Computed values

In2O3: In2O3 with 2 Ga, 1 O and 1 Si added, and 3 In removed, in charge state −1, structure c06f13 by our DFT code (PBEsol) => energy from the start -0.03 eV
rhombohedral CaLu2Se4 (R-3m, rhombohedral) by HSE06+D3 => formation energy -2.10 eV/atom
Si with 10% Ge, doped with 10^19.8 cm⁻³ Al, grown at 900 °C by VASP (PBEsol) => log10 of the holes per cm³ 19.80, acceptor level 0.0286 eV, supersaturation 0.150 eV
monoclinic Rb2CaHf11N16 (P21/c, monoclinic) by r2SCAN => calculated band gap 2.00 eV
LaCoSi (P4/nmm), no spin by PBE => density 6.20 g/cm³, cohesive energy 5.28 eV/atom, states at Fermi level 0.65 per eV per atom
Cs3AlS3 (C2/m) by r2SCAN => volume 35.3 Å³/atom
cubic LiPd2Pb (Fm-3m, cubic) by PBE => formation energy -0.41 eV/atom
orthorhombic TlHgCl3 (Pnma, orthorhombic) by HSE06 => calculated band gap 3.45 eV [measured: band gap = 2.74 eV (single crystal, 292 K, optical absorption edge)]
Σ5(310) tungsten grain boundary containing two Si impurity atoms by our DFT code (PBE) => boundary energy 0.610 J/m², embrittling potency 0.882 eV per solute, boundary expansion 0.848 Å
40 µm, 2 × 10¹⁵ cm⁻³ doped 4H-GaN epilayer by Golden-rule ionisation rates on PBE orbitals with energies corrected to HSE06 => holes' ionisation threshold 4.31 eV
orthorhombic Tb2Ni2Sn (Immm, orthorhombic) by r2SCAN (remark: 4f moments left out) => magnetic moment 0.00 μB/atom
triclinic NaAlGe3O8 (P1, triclinic) by r2SCAN => calculated band gap 3.77 eV
tetragonal LaCe (P4/nmm, tetragonal) by PBE => calculated band gap 0.00 eV
cubic RbLaPt4 (F-43m, cubic), (111) face by r2SCAN+rVV10 => surface energy 1.13 J/m2
orthorhombic KAuS (Cmcm, orthorhombic) by r2SCAN+rVV10 => formation energy -0.84 eV/atom
elpasolite Cs2NaSbCl6 by HSE06 => calculated least direct gap 4.07 eV